Calculations on Bi1 P1 Si1 Zn1 (Cc, No. 9) with HSE yield a calculated band gap of 1.1 eV.
Calculations on Co2 Ir1 Mo1 Si5 (Cm, No. 8) with MACE-MPA-0 (machine-learned potential) yield a volume of 14 Å³ per atom.
With M08-HX, we obtain for In4Al2Sb3As3 (P-4m2) a calculated band gap of 2.7 eV.
With r²SCAN, we obtain for Co3 Mn1 (P6$_3$/mmc, No. 194) (-2% equibiaxial strain in (0001)) (remark: doubtful) a volume of 11 Å³ per atom.
With GGA-PBEsol, we obtain for Cu2 Fr1 Li1 Na2 P2 (C2/m, No. 12) (at a pressure of 1 GPa) a longest distance from P to its first shell of neighbours of 2.441 Å and a change in volume of -6.268 %.
Calculations on ordered Hf$_{0.5}$Ti$_{2.5}$C$_2$ (P3m1, No. 156) with MS-PBEl yield a density of states within about 0.2 eV of the Fermi level of 0.297 states/eV per atom.
With r2SCANh, we obtain for NaAcPb2S4 (Cmme) (remark: doubtful: it includes the strain energy of another functional's geometry) an energy relative to the I4/mmm order of 19.32 meV/atom.
With GGA-PBEsol, we obtain for Ba1 Ir1 Mg1 Sr1 (R3m, No. 160) ((0001) in-plane biaxial strain of +2.4%, no out-of-plane cell relaxation) a density of states within about 0.2 eV of the Fermi level of 0.744 states/eV per atom, an energy relative to the unstrained cell of 10.49 meV/atom and a mean in-plane stress, positive in tension of 1.920 GPa.
With HSE, we obtain for Ge3Si2C (Cm) a calculated band gap of 0.0 eV.
With PET-OMat-S (machine-learned potential), we obtain for Pt1 S4 Sn1 (Imma, No. 74) a volume of 23 Å³ per atom.
With GGA-PBEsol, we obtain for Ti4CuAl (P4/mmm) a density of states within about 0.2 eV of the Fermi level of 0.928 states/eV per atom.
Calculations on Fe1 Ge2 Mg6 (P$\bar{6}$2m, No. 189) with MACE-MPA-0 (machine-learned potential) yield a volume of 19 Å³ per atom.
Calculations on Ba1 Nb5 O8 (P4/m, No. 83) (+1.5% equibiaxial strain in (001)) with PET-OMAD-S (machine-learned potential) yield a volume of 13 Å³ per atom.
With GGA-PBEsol, we obtain for K2NiF4-type Sr$_2$VO$_4$ a volume of 13 Å³ per atom. Measurements on Sr2VO4 (I4/mmm) find a volume of 13.22 Å³/atom (diffraction).
With M06-SX, we obtain for Al1 Ir6 Zr1 (P4/mmm, No. 123) a density of states within about 0.2 eV of the Fermi level of 0.362 states/eV per atom.
Calculations on Ag3 Au1 Zn1 (C2/c, No. 15) with GGA-PBEsol yield a formation energy of -0.1 eV per atom.
With r²SCAN, we obtain for V3 W2 (R$\bar{3}$m, No. 166) a volume of 14 Å³ per atom.
Calculations on Co5 Ga6 (Immm, No. 71) with r²SCAN yield a longest distance from Ga to its first shell of neighbours of 2.985 Å.
Calculations on Ag3 Au2 In2 Ni1 (Amm2, No. 38) (using the Au$_2$Cu$_3$NiIn$_2$ cell parameters) with MS-B86bl yield a density of states within about 0.2 eV of the Fermi level of 0.326 states/eV per atom.
Calculations on Ca1 O1 Te1 Zn1 (P6$_3$mc, No. 186) with r²SCAN yield a mean electron effective mass of 0.27 electron masses.
Calculations on Cu1 Pb1 Pd2 (Pmmn, No. 59) with PET-OMat-S (machine-learned potential) yield a shear modulus (Hill average) of 18.39 GPa, a Young's modulus (Hill average) of 52.21 GPa, a highest zone-centre vibration of the computed cell of 164.9 cm⁻¹, a Poisson's ratio (Hill average) of 0.420, a longitudinal speed of sound in a polycrystal of 3.332 km/s and a transverse speed of sound in a polycrystal of 1.239 km/s.
Calculations on pyrochlore bismuth tin oxide (Fd$\bar{3}$m, No. 227) with LDA yield a calculated smallest direct gap of 2.858 eV.
With GGA-PBEsol, we obtain for Cd1 La2 Mn1 O6 (R3, No. 146) (R3 ordering, 43% unlike pairs) a formation energy of -2.5 eV per atom.
Calculations on Cu3 S3 Ta1 Te1 (R3m, No. 160) (ε = +2% along [1$\bar{1}$00], all other strain components zero) with r²SCAN yield a mean electron effective mass of 1.14 electron masses.
With PET-OMat-S (machine-learned potential), we obtain for Cu3 Li3 P2 S8 (P1, No. 1) a shear modulus (Hill average) of 23.43 GPa, a Young's modulus (Hill average) of 60.98 GPa, a Poisson's ratio (Hill average) of 0.301, a longitudinal speed of sound in a polycrystal of 5.273 km/s, a transverse speed of sound in a polycrystal of 2.813 km/s and an elastic Debye temperature of 353.3 K.
Calculations on yttrium ruthenate (Y$_2$Ru$_2$O$_7$) (Fd$\bar{3}$m, No. 227) (-3% equibiaxial strain in (001)) with PBEsol+DMFT yield a largest lasting moment of a d shell in the paramagnet of 1.616 μB, a largest instantaneous moment of a d shell of 2.048 μB and a mass enhancement of the quasiparticles of 4.269.
Calculations on Ni3 W1 (P6$_3$/mmc, No. 194) (+2.4% equibiaxial strain in (11$\bar{2}$0)) with v2-sregTM yield a density of states within about 0.2 eV of the Fermi level of 0.912 states/eV per atom.
With PBEsol+DMFT, we obtain for WCo4Al (F-43m) a largest lasting moment of a d shell in the paramagnet of 0.253 μB, a largest instantaneous moment of a d shell of 1.463 μB and a mass enhancement of the quasiparticles of 1.410.
Calculations on ordered Ga$_{0.5}$Al$_{0.5}$Se (P$\bar{6}$m2, No. 187) with r2SCAN+D3(BJ) yield a hole mass (harmonic mean over directions) of 0.402 m_e and a median energy of the optical transitions of 5.453 eV.
With HSE, we obtain for N1 O2 Pb1 Ta1 (P4mm, No. 99) a calculated band gap of 2.0 eV.
With WC, we obtain for half-Heusler ErNiBi a net magnetic moment of 0.9 μB per atom.
Calculations on ordered MgSe$_{0.5}$S$_{0.5}$ (Pmc2$_1$, No. 26) with HSE yield an onset of strong absorption (10 per μm) of 5.272 eV, a reflectance at 589 nm of 12.12 %, a refractive index at 589 nm of 2.068, an extinction coefficient at 589 nm of 0.000, a refractive index at 193 nm of 2.924 and an extinction coefficient at 193 nm of 1.230.